* MnTiI₄ (R3̄m), double counting: following, kelvin: 600: PBEsol+DMFT at 600 K magnetic-ion contribution to the states at the poorer edge of that gap 90 %
* LaInGaH (P3m1): DFT-r2SCAN crystallographic density D_x 6.67 g cm⁻³, cohesion energy 3.46 eV atom⁻¹, total density of states (TDOS) at E_F 0.037 per eV per atom
* Ni₂GaOF₅ (Pmn2₁): DFT-HSE06 mean AM spin splitting at the HSE06 level 0.000 eV
* B2 TiRu (Pm3̄m): derived from ABINIT (r2SCAN) and from the RPA on formation and cohesion (on PBE's orbitals) formation-energy correction from the random phase approximation 0.05 eV atom⁻¹
* CrNiRh (Ama2): DFT-r2SCAN cell volume per atom 12.4 Å^3/atom
* VF₄ (Ima2): r2SCAN+U computed band gap E_g 1.70 eV
* IrCu3Al4 (P4/mmm): DFT-r2SCAN crystallographic density D_x 7.80 g cm⁻³, cohesion energy 4.58 eV atom⁻¹, total density of states (TDOS) at E_F 0.19 per eV per atom
* aragonite CaCO₃ (Pnma): DFT-HSE06 computed smallest direct gap 6.27 eV, crystallographic density D_x 2.91 g cm⁻³, ΔE vs. competing phases 21 meV per atom [measured: density 2.94 g/cm³ (orthorhombic, single crystal)]
* Fr₃MnO₄ (P2₁/m): r2SCAN+U E_f -1.72 eV atom⁻¹
* SrSiN₂ (I4̄2d): r2SCAN+rVV10 crystallographic density D_x 4.58 g cm⁻³, ΔE vs. competing phases 52 meV per atom, cohesion energy 5.49 eV atom⁻¹
* CaAuSn (Pnma): DFT-r2SCAN net magnetization 0.00 μB per atom
* BaPbCu₂F₈ (I422): DFT-r2SCAN crystallographic density D_x 5.57 g cm⁻³, ΔE vs. competing phases 9 meV per atom, cohesion energy 4.25 eV atom⁻¹
* tetragonal TiH₂: DFT-PBE cell volume per atom 7.2 Å^3/atom [measured: volume 7.25 Å³/atom (diffraction)]
* AgGaSiTe₄ (Pc): DFT-HSE06 computed smallest direct gap 2.07 eV
* double perovskite Cs₂AgFeBr₆: DFT-HSE06 E_f -1.23 eV atom⁻¹
* Tl₃Mg₂F₇ (I4/mmm): DFT-r2SCAN crystallographic density D_x 7.24 g cm⁻³, ΔE vs. competing phases 0 meV per atom, cohesion energy 4.19 eV atom⁻¹
* PbThF₆ (Pmn2₁): r2SCAN+rVV10 crystallographic density D_x 7.92 g cm⁻³, ΔE vs. competing phases 6 meV per atom, cohesion energy 5.65 eV atom⁻¹
* CsCaThF₇ (Amm2): DFT-HSE06 computed band gap E_g 7.86 eV
* MnTcBr6 (P-31m): r2SCAN+U E_f -0.84 eV atom⁻¹
* ZnMnS₂ (P3m1): DFT-r2SCAN crystallographic density D_x 3.73 g cm⁻³, ΔE vs. competing phases 15 meV per atom, cohesion energy 3.69 eV atom⁻¹
* HfPtSi (F4̄3m): DFT-PBE crystallographic density D_x 11.71 g cm⁻³, ΔE vs. competing phases 100 meV per atom, cohesion energy 6.50 eV atom⁻¹
* Cs₂AgHgF₆ (I4/mmm): DFT-r2SCAN E_f -2.14 eV atom⁻¹
* PrCr₂B₆ (Immm): DFT-PBE E_f -0.51 eV atom⁻¹
* FrFeF₄ (P6̄2m): r2SCAN+U largest atomic magnetic moment 4.01 μB, J_s 0.00 T, energy by which FM order is favored over the best competing order -72 meV per magnetic atom